DFT results

When Ag2PbO2 in C2/c (+2.4% biaxial strain in the (010) plane) is calculated with LDA, the calculated band gap is 1.26 eV.
We ran HSE06 on Cd3SSeTe in Imm2 (on the lattice of Hg3SSeTe) and found that its calculated band gap is 1.35 eV.
When RuCoPbO$_6$ in P312, #149 (at 8 GPa) is calculated with HSE06 (remark: doubtful), the calculated band gap is 1.18 eV.
When VNb$_2$ in I4/mmm, #139 (using the VMo$_2$ cell parameters) is calculated with HSE06, the calculated band gap is 0.00 eV.
When PdIn in P2$_1$3, #198 is calculated with HSE06, the calculated band gap is 0.00 eV. In the lab, PdIn (B2, Pm-3m) shows a band gap of 0 eV (a metal, no gap).
When CaTlSeBr in R3m is calculated with r2SCAN, the calculated band gap is 2.63 eV.
When zinc-blende AlAs in F-43m (+2% biaxial strain in the (111) plane) is calculated with DSH, the calculated band gap is 2.19 eV. When unstrained AlAs (F-43m) is measured, the band gap is 2.16 eV (298 K).
When inverse perovskite Sr$_3$NSb is calculated with GLLB-SC, the calculated band gap is 1.56 eV. In experiments on Sr3NSb (Pm-3m), the band gap is 1.15 eV (powder, diffuse reflectance).
We ran LDA on HfZrS4 in C2/c and found that its calculated band gap is 0.80 eV.
When Bi$_2$S$_2$Se in R$\bar{3}$m, #166 (under uniaxial strain of -0.8% in the [1$\bar{1}$00] direction) is calculated with rVV10, the calculated band gap is 0.55 eV.
When La$_2$NiGa$_3$ in Pmm2, #25 is calculated with r2SCAN, the calculated band gap is 0.00 eV.
We ran HISS+SOC on BaMgCu$_2$Al$_2$ in P$\bar{3}$m1, #164 and found that its calculated band gap is 0.00 eV.
We ran LDA on LiGaSe$_2$ in P$\bar{4}$m2, #115 and found that its calculated band gap is 1.14 eV. Experimentally, LiGaSe2 (Pna21) has a band gap of 3.34 eV (single crystal, 298 K).
When tetradymite-type Sb$_2$SeTe$_2$ (+4.5% shear deformation between [1$\bar{1}$00] and [0001]) is calculated with HSE06+D3(BJ) (remark: doubtful: the gap is so narrow that the bands may be crossed or inverted), the calculated band gap is 0.04 eV. In experiments on unstrained Sb2SeTe2 (R-3m), the band gap is 0.34 eV (296 K, optical transmission).
We ran ωB97X on Cs$_2$ZnSiTe$_4$ in I$\bar{4}$2m, #121 and found that its calculated band gap is 6.31 eV.
When GaS in R-3m is calculated with HSE06+D3, the calculated band gap is 2.58 eV. Experiment gives GaS (3-layer polytype, R-3m) a band gap of 2.55 eV (film, room-temperature photoluminescence).